DFT results

| formula | symmetry | case | theory | remark | result | observed |
|---|---|---|---|---|---|---|
| MgScCuAg3 | No. 160 | - | HSE06 | - | computed electronic band gap 0.0 eV | - |
| ZrIrP | No. 216 | - | LDA | - | K0 193 GPa | - |
| Na2CdSnSe3S | P1 | - | LDA | doubtful: it includes the strain energy of another functional's geometry | Na2CdSnS4–Na2CdSnSe4 mixing energy (I-4 endmembers as reference) 0.380 meV atom⁻¹ | - |
| TaVMoRu | No. 99 | - | HSE06 | - | average volume per atom 15 Å3/atom | - |
| SrCaLa2Rh | P4/mmm | - | r²SCAN | - | a 5.615 Å; cell length c 6.018 Å; crystal density 4.449 g/cm3; mean nearest-neighbour distance 3.080 Å | - |
| YAuAgAl | No. 216 | - | PET-OMat-S (machine-learned potential) | - | formation energy from the elements -0.5 eV/atom | - |
| WTa2S5Te | No. 156 | - | r2SCAN+rVV10 | - | formation energy from the elements -1.0 eV/atom | - |
| Cs3Ag2I | No. 123 | - | r²SCAN | - | hole effective mass mh* harmonically averaged over directions 0.225 m0 | - |
| MgYInCu | No. 216 | - | LDA | - | computed electronic band gap 0.0 eV | - |
| HfRh2Cu | Fm-3m | - | PBEsol | - | K0 206 GPa | - |
| MgCdZnO3 | No. 156 | - | mBJ | - | computed direct gap Eg,dir 2.214 eV | - |
| Fr2ZnCdI6 | No. 164 | - | r²SCAN | - | average volume per atom 43 Å3/atom | - |
| Ti4Mo | No. 12 | - | HSE06 | - | computed electronic band gap 0.0 eV | - |
| GeC (germanium carbide) | No. 187 | (0001) in-plane biaxial strain of -3% | r²SCAN | - | out-of-plane strain normal to (0001) 0.533 % | - |
| MgO2 (magnesium peroxide) | No. 205 | under uniaxial strain of -1.5% in the [001] direction | MACE-MPA-0 (machine-learned potential) | - | average volume per atom 10 Å3/atom | - |
| solid hydrogen peroxide (HO) | P41212 | at 2 GPa | vdW-DF-cx | - | average volume per atom 7 Å3/atom | HO (P41212) at ambient pressure: volume 8.24 Å³/atom (diffraction) |